| formula | symmetry | system | functional | remark | result | experimental value |
|---|---|---|---|---|---|---|
| half-Heusler HfNiSn | F-43m | temperature: 300 | Boltzmann equation in the hybrid HSE06 | - | mean phonon thermal conductivity at 300 K from Boltzmann transport with the HSE06 hybrid functional 18.84 W/(m K); lowest directional lattice thermal conductivity at 300 K from the Boltzmann transport equation with HSE06 18.84 W/(m K); lattice thermal conductivity anisotropy ratio κ_max/κ_min at 300 K (BTE, HSE06) 1.00; mode-averaged relative phonon linewidth ⟨Γ/ω⟩ (HSE06 + BTE, 300 K) 0.52 %; coherence (tunnelling) conductivity normalised to total κ_L at 300 K (HSE06 + BTE) 0.39 % | thermal conductivity 12 W/(m K) (300 K) |
| chalcopyrite-type ZnGeP2 | - | temperature: 300 | Boltzmann equation in the hybrid HSE06 | - | mean phonon thermal conductivity at 300 K from Boltzmann transport with the HSE06 hybrid functional 40.89 W/(m K); lowest directional lattice thermal conductivity at 300 K from the Boltzmann transport equation with HSE06 40.29 W/(m K); lattice thermal conductivity anisotropy ratio κ_max/κ_min at 300 K (BTE, HSE06) 1.04; mode-averaged relative phonon linewidth ⟨Γ/ω⟩ (HSE06 + BTE, 300 K) 0.73 %; coherence (tunnelling) conductivity normalised to total κ_L at 300 K (HSE06 + BTE) 0.45 % | thermal conductivity 0.35 W/(cm K) (chalcopyrite, single crystal) |
| zinc-blende BeS | F-43m | temperature: 300 | Boltzmann equation in the hybrid HSE06 | - | mean phonon thermal conductivity at 300 K from Boltzmann transport with the HSE06 hybrid functional 168.62 W/(m K); lowest directional lattice thermal conductivity at 300 K from the Boltzmann transport equation with HSE06 168.62 W/(m K); lattice thermal conductivity anisotropy ratio κ_max/κ_min at 300 K (BTE, HSE06) 1.00; mode-averaged relative phonon linewidth ⟨Γ/ω⟩ (HSE06 + BTE, 300 K) 0.30 %; coherence (tunnelling) conductivity normalised to total κ_L at 300 K (HSE06 + BTE) 0.48 % | - |
| monoclinic ZnWO4 | - | temperature: 300 | Boltzmann equation in the hybrid HSE06 | - | mean phonon thermal conductivity at 300 K from Boltzmann transport with the HSE06 hybrid functional 3.63 W/(m K); lowest directional lattice thermal conductivity at 300 K from the Boltzmann transport equation with HSE06 1.99 W/(m K); lattice thermal conductivity anisotropy ratio κ_max/κ_min at 300 K (BTE, HSE06) 2.74; mode-averaged relative phonon linewidth ⟨Γ/ω⟩ (HSE06 + BTE, 300 K) 2.88 %; coherence (tunnelling) conductivity normalised to total κ_L at 300 K (HSE06 + BTE) 10.18 % | thermal conductivity 4.54 W/(m K) (along c, 300 K, steady-state longitudinal heat flow) |
| BiInO4 | P21/c | temperature: 300 | Boltzmann equation in the hybrid HSE06 | - | mean phonon thermal conductivity at 300 K from Boltzmann transport with the HSE06 hybrid functional 16.73 W/(m K); lowest directional lattice thermal conductivity at 300 K from the Boltzmann transport equation with HSE06 14.85 W/(m K); lattice thermal conductivity anisotropy ratio κ_max/κ_min at 300 K (BTE, HSE06) 1.37; mode-averaged relative phonon linewidth ⟨Γ/ω⟩ (HSE06 + BTE, 300 K) 1.19 %; coherence (tunnelling) conductivity normalised to total κ_L at 300 K (HSE06 + BTE) 1.62 % | - |
| chalcopyrite CuGaTe2 | I-42d | temperature: 300 | Boltzmann equation in the hybrid HSE06 | - | mean phonon thermal conductivity at 300 K from Boltzmann transport with the HSE06 hybrid functional 9.95 W/(m K); lowest directional lattice thermal conductivity at 300 K from the Boltzmann transport equation with HSE06 9.76 W/(m K); lattice thermal conductivity anisotropy ratio κ_max/κ_min at 300 K (BTE, HSE06) 1.06; mode-averaged relative phonon linewidth ⟨Γ/ω⟩ (HSE06 + BTE, 300 K) 1.10 % | thermal conductivity 0.064 W/(cm K) (chalcopyrite) |
| hexagonal perovskite Ba5Ta4O15 | - | temperature: 300 | Boltzmann equation in the hybrid HSE06 | - | mean phonon thermal conductivity at 300 K from Boltzmann transport with the HSE06 hybrid functional 2.58 W/(m K); lowest directional lattice thermal conductivity at 300 K from the Boltzmann transport equation with HSE06 1.72 W/(m K); lattice thermal conductivity anisotropy ratio κ_max/κ_min at 300 K (BTE, HSE06) 1.76; mode-averaged relative phonon linewidth ⟨Γ/ω⟩ (HSE06 + BTE, 300 K) 2.32 %; coherence (tunnelling) conductivity normalised to total κ_L at 300 K (HSE06 + BTE) 18.00 % | - |
| Er4O4S3 | Amm2 | temperature: 300 | Boltzmann equation in the hybrid HSE06 | - | mean phonon thermal conductivity at 300 K from Boltzmann transport with the HSE06 hybrid functional 6.52 W/(m K); lowest directional lattice thermal conductivity at 300 K from the Boltzmann transport equation with HSE06 3.21 W/(m K); lattice thermal conductivity anisotropy ratio κ_max/κ_min at 300 K (BTE, HSE06) 2.83; mode-averaged relative phonon linewidth ⟨Γ/ω⟩ (HSE06 + BTE, 300 K) 1.55 %; coherence (tunnelling) conductivity normalised to total κ_L at 300 K (HSE06 + BTE) 3.84 % | - |
| CuHg2BSe4 | I-4 | temperature: 300 | Boltzmann equation in the hybrid HSE06 | - | mean phonon thermal conductivity at 300 K from Boltzmann transport with the HSE06 hybrid functional 0.84 W/(m K); lowest directional lattice thermal conductivity at 300 K from the Boltzmann transport equation with HSE06 0.79 W/(m K); lattice thermal conductivity anisotropy ratio κ_max/κ_min at 300 K (BTE, HSE06) 1.11; mode-averaged relative phonon linewidth ⟨Γ/ω⟩ (HSE06 + BTE, 300 K) 4.00 %; coherence (tunnelling) conductivity normalised to total κ_L at 300 K (HSE06 + BTE) 11.00 % | - |
| wolframite-type MnMoO4 | - | temperature: 300 | Boltzmann equation in the hybrid HSE06 | without scattering by spins | mean phonon thermal conductivity at 300 K from Boltzmann transport with the HSE06 hybrid functional 3.10 W/(m K); lowest directional lattice thermal conductivity at 300 K from the Boltzmann transport equation with HSE06 1.56 W/(m K); lattice thermal conductivity anisotropy ratio κ_max/κ_min at 300 K (BTE, HSE06) 3.06 | - |
| MgGaTi(PO4)3 | R3c | temperature: 300 | Boltzmann equation in the hybrid HSE06 | - | mean phonon thermal conductivity at 300 K from Boltzmann transport with the HSE06 hybrid functional 3.65 W/(m K); lowest directional lattice thermal conductivity at 300 K from the Boltzmann transport equation with HSE06 3.31 W/(m K); lattice thermal conductivity anisotropy ratio κ_max/κ_min at 300 K (BTE, HSE06) 1.15; mode-averaged relative phonon linewidth ⟨Γ/ω⟩ (HSE06 + BTE, 300 K) 2.48 %; coherence (tunnelling) conductivity normalised to total κ_L at 300 K (HSE06 + BTE) 19.45 % | - |
| Sc6WO12 | R-3 | temperature: 300 | Boltzmann equation in the hybrid HSE06 | - | mean phonon thermal conductivity at 300 K from Boltzmann transport with the HSE06 hybrid functional 5.80 W/(m K); lowest directional lattice thermal conductivity at 300 K from the Boltzmann transport equation with HSE06 5.30 W/(m K); lattice thermal conductivity anisotropy ratio κ_max/κ_min at 300 K (BTE, HSE06) 1.29; mode-averaged relative phonon linewidth ⟨Γ/ω⟩ (HSE06 + BTE, 300 K) 2.80 %; coherence (tunnelling) conductivity normalised to total κ_L at 300 K (HSE06 + BTE) 14.00 % | - |
| BaBi2O6 | P-31m | temperature: 300 | Boltzmann equation in the hybrid HSE06 | - | mean phonon thermal conductivity at 300 K from Boltzmann transport with the HSE06 hybrid functional 4.57 W/(m K); lowest directional lattice thermal conductivity at 300 K from the Boltzmann transport equation with HSE06 2.61 W/(m K); lattice thermal conductivity anisotropy ratio κ_max/κ_min at 300 K (BTE, HSE06) 2.13; mode-averaged relative phonon linewidth ⟨Γ/ω⟩ (HSE06 + BTE, 300 K) 1.35 %; coherence (tunnelling) conductivity normalised to total κ_L at 300 K (HSE06 + BTE) 2.98 % | - |
| HgCdTe2 | P-4m2 | temperature: 300 | Boltzmann equation in the hybrid HSE06 | - | mean phonon thermal conductivity at 300 K from Boltzmann transport with the HSE06 hybrid functional 1.64 W/(m K); lowest directional lattice thermal conductivity at 300 K from the Boltzmann transport equation with HSE06 1.47 W/(m K); lattice thermal conductivity anisotropy ratio κ_max/κ_min at 300 K (BTE, HSE06) 1.17; mode-averaged relative phonon linewidth ⟨Γ/ω⟩ (HSE06 + BTE, 300 K) 4.90 % | - |
| CdAs2 | I4122 | temperature: 300 | Boltzmann equation in the hybrid HSE06 | - | mean phonon thermal conductivity at 300 K from Boltzmann transport with the HSE06 hybrid functional 3.46 W/(m K); lowest directional lattice thermal conductivity at 300 K from the Boltzmann transport equation with HSE06 2.71 W/(m K); lattice thermal conductivity anisotropy ratio κ_max/κ_min at 300 K (BTE, HSE06) 1.83; mode-averaged relative phonon linewidth ⟨Γ/ω⟩ (HSE06 + BTE, 300 K) 1.95 % | - |
| CdIn4As4Se | R3m | temperature: 300 | Boltzmann equation in the hybrid HSE06 | k-mesh untested | mean phonon thermal conductivity at 300 K from Boltzmann transport with the HSE06 hybrid functional 10.93 W/(m K); lowest directional lattice thermal conductivity at 300 K from the Boltzmann transport equation with HSE06 8.95 W/(m K); lattice thermal conductivity anisotropy ratio κ_max/κ_min at 300 K (BTE, HSE06) 1.33 | - |
| La4O4SeS2 | Amm2 | temperature: 300 | Boltzmann equation in the hybrid HSE06 | - | mean phonon thermal conductivity at 300 K from Boltzmann transport with the HSE06 hybrid functional 6.16 W/(m K); lowest directional lattice thermal conductivity at 300 K from the Boltzmann transport equation with HSE06 3.78 W/(m K); lattice thermal conductivity anisotropy ratio κ_max/κ_min at 300 K (BTE, HSE06) 2.05; mode-averaged relative phonon linewidth ⟨Γ/ω⟩ (HSE06 + BTE, 300 K) 1.85 %; coherence (tunnelling) conductivity normalised to total κ_L at 300 K (HSE06 + BTE) 3.36 % | - |
| Pb3GeO8 | Immm | temperature: 300 | Boltzmann equation in the hybrid HSE06 | - | mean phonon thermal conductivity at 300 K from Boltzmann transport with the HSE06 hybrid functional 8.05 W/(m K); lowest directional lattice thermal conductivity at 300 K from the Boltzmann transport equation with HSE06 6.54 W/(m K); lattice thermal conductivity anisotropy ratio κ_max/κ_min at 300 K (BTE, HSE06) 1.54; mode-averaged relative phonon linewidth ⟨Γ/ω⟩ (HSE06 + BTE, 300 K) 2.62 %; coherence (tunnelling) conductivity normalised to total κ_L at 300 K (HSE06 + BTE) 5.24 % | - |
| ordered Mg0.2Zn0.8O | Cm | temperature: 300 | Boltzmann equation in the hybrid HSE06 | - | mean phonon thermal conductivity at 300 K from Boltzmann transport with the HSE06 hybrid functional 28.41 W/(m K); lowest directional lattice thermal conductivity at 300 K from the Boltzmann transport equation with HSE06 25.31 W/(m K); lattice thermal conductivity anisotropy ratio κ_max/κ_min at 300 K (BTE, HSE06) 1.28; mode-averaged relative phonon linewidth ⟨Γ/ω⟩ (HSE06 + BTE, 300 K) 0.95 %; coherence (tunnelling) conductivity normalised to total κ_L at 300 K (HSE06 + BTE) 1.34 % | - |
| CaMg3(CO3)4 | R32 | temperature: 300 | Boltzmann equation in the hybrid HSE06 | - | mean phonon thermal conductivity at 300 K from Boltzmann transport with the HSE06 hybrid functional 3.70 W/(m K); lowest directional lattice thermal conductivity at 300 K from the Boltzmann transport equation with HSE06 3.40 W/(m K); lattice thermal conductivity anisotropy ratio κ_max/κ_min at 300 K (BTE, HSE06) 1.26; mode-averaged relative phonon linewidth ⟨Γ/ω⟩ (HSE06 + BTE, 300 K) 2.47 %; coherence (tunnelling) conductivity normalised to total κ_L at 300 K (HSE06 + BTE) 17.32 % | - |
| BaMnTeO6 | P312 | temperature: 300 | Boltzmann equation in the hybrid HSE06 | without scattering by spins | mean phonon thermal conductivity at 300 K from Boltzmann transport with the HSE06 hybrid functional 8.36 W/(m K); lowest directional lattice thermal conductivity at 300 K from the Boltzmann transport equation with HSE06 4.56 W/(m K); lattice thermal conductivity anisotropy ratio κ_max/κ_min at 300 K (BTE, HSE06) 2.25 | - |
| Mg2ZnS3 | Cc | temperature: 300 | Boltzmann equation in the hybrid HSE06 | - | mean phonon thermal conductivity at 300 K from Boltzmann transport with the HSE06 hybrid functional 12.80 W/(m K); lowest directional lattice thermal conductivity at 300 K from the Boltzmann transport equation with HSE06 11.61 W/(m K); lattice thermal conductivity anisotropy ratio κ_max/κ_min at 300 K (BTE, HSE06) 1.20; mode-averaged relative phonon linewidth ⟨Γ/ω⟩ (HSE06 + BTE, 300 K) 0.86 % | - |
| CaAl2SiN4 | I-42m | temperature: 300 | Boltzmann equation in the hybrid HSE06 | - | mean phonon thermal conductivity at 300 K from Boltzmann transport with the HSE06 hybrid functional 39.76 W/(m K); lowest directional lattice thermal conductivity at 300 K from the Boltzmann transport equation with HSE06 31.34 W/(m K); lattice thermal conductivity anisotropy ratio κ_max/κ_min at 300 K (BTE, HSE06) 1.40; mode-averaged relative phonon linewidth ⟨Γ/ω⟩ (HSE06 + BTE, 300 K) 0.56 %; coherence (tunnelling) conductivity normalised to total κ_L at 300 K (HSE06 + BTE) 0.70 % | - |
| PbBAsO5 | P31 | temperature: 300 | Boltzmann equation in the hybrid HSE06 | - | mean phonon thermal conductivity at 300 K from Boltzmann transport with the HSE06 hybrid functional 1.15 W/(m K); lowest directional lattice thermal conductivity at 300 K from the Boltzmann transport equation with HSE06 0.61 W/(m K); lattice thermal conductivity anisotropy ratio κ_max/κ_min at 300 K (BTE, HSE06) 3.64; mode-averaged relative phonon linewidth ⟨Γ/ω⟩ (HSE06 + BTE, 300 K) 5.81 %; coherence (tunnelling) conductivity normalised to total κ_L at 300 K (HSE06 + BTE) 39.04 % | - |